First-principles data

crystal; space group; case; expt.; method; result
Sb; -; (0001)-oriented film, about 15 Å thick; -; DFT-PBEsol; "lattice parameter a 4.327 Å; average nearest-neighbour interatomic distance 2.924 Å; thickness d from the bottommost to the topmost atom 12.62 Å"
Pb₄SnTe₄S; C2/m; -; -; DFT-PBEsol; "density ρ 7.915 g/cc; average nearest-neighbour interatomic distance 3.061 Å; lattice parameter a 14.77 Å; cell length b 4.458 Å; unit-cell edge length c 10.90 Å; angle β between the conventional lattice vectors a and c 119.5 degrees"
SnGe₃I₈; R3̄m; 2D form, 2 layers; -; rVV10; "average nearest-neighbour interatomic distance 3.070 Å; thickness d from the bottommost to the topmost atom 10.63 Å; average interlayer distance d 6.963 Å"
Fe₃Sn; Fm3̄m; (110) slab, 6.3 Å film; -; RPBE; "average DOS within approximately ±0.2 eV of the Fermi level 0.931 states/eV per atom; degree of spin polarisation around EF -44.80 %; highest spin magnetic moment among all atomic sites 2.508 Bohr magnetons"
InGa₃Se₃S; P3m1; Sᵢ⁰, 32-atom cell, from the pure elements; -; PET-OMat-S+D3(BJ) (machine-learned potential); defect formation energy -0.08 eV
SnC; P6₃mc; vanadium substitutional on Sn (site 2 of 2), under +0.8% of biaxial strain in the (0001) plane, 25% V; -; DFT-PBE; "total magnetization of the cell 1 Bohr magnetons; highest spin magnetic moment among all atomic sites 0.896 Bohr magnetons"
orthorhombic GeSe; -; 2D form, 1 layer; GeSe (Pnma): band gap 1.26 eV (nanostructure, 4 layers, diffuse reflectance); DFT-HSE06; calculated energy band gap 1.62 eV
ZB InP; -; (110) slab, 8.3 Å film; bulk InP (sphalerite, F-43m): band gap 1.3 eV; HSE06@PBE; calculated energy band gap 1.97 eV